{"formula": "orthorhombic In4AlP3As2", "sg": "Imm2", "case": "constrained to the Ga4AlP3As2 lattice", "xc": "DFT-r2SCAN", "theoretical minimum direct band gap [eV]": 1.132}
{"formula": "tetragonal CO2 (carbon dioxide)", "sg": "P42/mnm", "case": "under 1 GPa", "xc": "DFT-HSE06", "theoretical minimum direct band gap [eV]": 9.112}
{"formula": "C6H4ClBi3", "sg": "P-1", "xc": "EV93", "theoretical minimum direct band gap [eV]": 0.496}
{"formula": "triclinic C16H8N2", "sg": "P-1", "case": "under 4 GPa", "xc": "r2SCAN+D3(BJ)", "theoretical minimum direct band gap [eV]": 1.263}
{"formula": "rhombohedral CsZnCdBO3Cl2", "sg": "R3", "xc": "DFT-HSE06", "theoretical minimum direct band gap [eV]": 5.369}
{"formula": "Mg2Lu2O5", "sg": "P63/mmc", "xc": "PBEsol+D3", "theoretical minimum direct band gap [eV]": 2.624}
{"formula": "24R-carborundum", "sg": "R3m", "experiment": "SiC (cubic, F-43m): smallest direct gap = 6.0 eV (300 K)", "xc": "TASK", "theoretical minimum direct band gap [eV]": 3.555}
{"formula": "MgIn2Se2Te2", "sg": "C2", "case": "-2.4% biaxial strain in the (001) plane", "xc": "DFT-HSE06", "theoretical minimum direct band gap [eV]": 1.800, "orientationally averaged effective hole mass (harmonic average) [m0]": 0.292, "E(ε) − E(0) [meV per atom]": 7.434, "average in-plane stress (σxx + σyy)/2 (tensile > 0) [GPa]": -1.554}
{"formula": "ordered As2S1.5Te1.5", "case": "atomically thin sheet", "xc": "HSE06@PBE", "theoretical minimum direct band gap [eV]": 1.428}
{"formula": "trigonal SrTlO6I", "sg": "P312", "case": "-3% axial strain in the [1-100] direction", "xc": "DFT-HSE06", "theoretical minimum direct band gap [eV]": 3.460, "E(ε) − E(0) [meV per atom]": 4.922, "tension-positive uniaxial stress [GPa]": -3.310}
{"formula": "monoclinic Zn2InAl3O8", "sg": "Cm", "xc": "HSE06@PBE", "theoretical minimum direct band gap [eV]": 4.152}
{"formula": "WSSe", "sg": "Pm", "case": "+2.25% uniaxial strain along [001], other dimensions held", "experiment": "WSSe (alloy, P63/mmc): optical gap = 1.77 eV (1 layer, micro-photoluminescence peak)", "xc": "HSE06@PBE", "theoretical minimum direct band gap [eV]": 1.719}
{"formula": "orthorhombic Cd4MgHgSe4Te2", "sg": "Pmm2", "case": "under 4.5 GPa", "xc": "DFT-PBEsol", "theoretical minimum direct band gap [eV]": 0.443}
{"formula": "monoclinic Sr3Ga2As4", "sg": "C2/c", "case": "(100) biaxial strain, ε = +1.6%", "xc": "DFT-HSE06", "theoretical minimum direct band gap [eV]": 1.441, "E(ε) − E(0) [meV per atom]": 3.561, "average in-plane stress (σxx + σyy)/2 (tensile > 0) [GPa]": 1.383}
{"formula": "orthorhombic Au2HgSiS2Se2", "sg": "Fmm2", "xc": "revM11", "theoretical minimum direct band gap [eV]": 4.840}
{"formula": "monoclinic PbBi2Te2Se2", "sg": "P2/m", "case": "+3% [100] uniaxial strain, lateral dimensions fixed", "xc": "rev-vdW-DF2", "theoretical minimum direct band gap [eV]": 0.296}
{"formula": "trigonal KAgPtF6", "sg": "P312", "case": "(0001) biaxial strain, ε∥ = +2%, ε⊥ = 0", "xc": "DFT (LDA)", "theoretical minimum direct band gap [eV]": 2.150}
{"formula": "hexagonal CsYS2", "sg": "P63/mmc", "xc": "HSE12s", "theoretical minimum direct band gap [eV]": 3.789}
{"formula": "monoclinic C22H17N", "sg": "C2", "case": "under 1 GPa", "xc": "DFT (LDA)", "theoretical minimum direct band gap [eV]": 2.832}
{"formula": "BaSrLaNbO6", "sg": "Cm", "xc": "GW (G0W0@r2SCAN)", "theoretical minimum direct band gap [eV]": 4.941, "median of the energy distribution of optical transitions [eV]": 9.514}
{"formula": "monoclinic C7H7NO2S4", "sg": "P21/c", "case": "under 2 GPa", "xc": "MGGAC", "theoretical minimum direct band gap [eV]": 1.715}
{"formula": "orthorhombic Cs3AuGe4", "sg": "Pmmn", "case": "-1% axial strain in the [010] direction", "xc": "DFT-PBEsol", "theoretical minimum direct band gap [eV]": 0.978}
{"formula": "monoclinic Mg3Nb2O8", "sg": "C2/m", "case": "-3% axial strain in the [100] direction", "xc": "DD-RSH-CAM", "theoretical minimum direct band gap [eV]": 7.776, "median of the energy distribution of optical transitions [eV]": 11.88}
{"formula": "tetragonal GeS2 (germanium disulphide)", "sg": "I-42d", "case": "(100) biaxial strain, ε = -1%", "xc": "DFT-HSE06", "theoretical minimum direct band gap [eV]": 3.895, "orientationally averaged effective hole mass (harmonic average) [m0]": 0.652, "E(ε) − E(0) [meV per atom]": 0.935, "average in-plane stress (σxx + σyy)/2 (tensile > 0) [GPa]": -0.616}
{"formula": "triclinic CH7Al3O", "sg": "P-1", "case": "constrained to the CH7Ga3O lattice", "xc": "DD-r2SCANH", "theoretical minimum direct band gap [eV]": 4.176}
{"formula": "orthorhombic YSc3AlN5", "sg": "Imm2", "xc": "DFT-HSE06", "theoretical minimum direct band gap [eV]": 1.766, "median of the energy distribution of optical transitions [eV]": 6.463}
{"formula": "monoclinic POF", "sg": "P21", "case": "+3.6% [001] uniaxial strain, lateral dimensions fixed", "xc": "revM06", "theoretical minimum direct band gap [eV]": 7.407}
{"formula": "monoclinic CaOF", "sg": "C2/m", "case": "(001) biaxial strain, ε∥ = +3.6%, ε⊥ = 0", "xc": "DFT-r2SCAN", "theoretical minimum direct band gap [eV]": 4.446}
{"formula": "trigonal BaZn7O8", "sg": "P3m1", "xc": "DFT-HSE06", "theoretical minimum direct band gap [eV]": 2.591}
{"formula": "triclinic PdS2Br6", "sg": "P-1", "case": "under 4 GPa", "xc": "GLLB-SC", "theoretical minimum direct band gap [eV]": 1.497}
{"formula": "orthorhombic Na2SeO4 (disodium selenate)", "sg": "Cmcm", "case": "+0.75% axial strain in the [010] direction", "xc": "HSE06@PBE", "theoretical minimum direct band gap [eV]": 5.633}
{"formula": "beta-tellurium(IV) oxide", "sg": "Pbca", "experiment": "optical gap = 3.7 eV (optical absorption)", "xc": "r2SCAN+D3(BJ)", "theoretical minimum direct band gap [eV]": 2.567}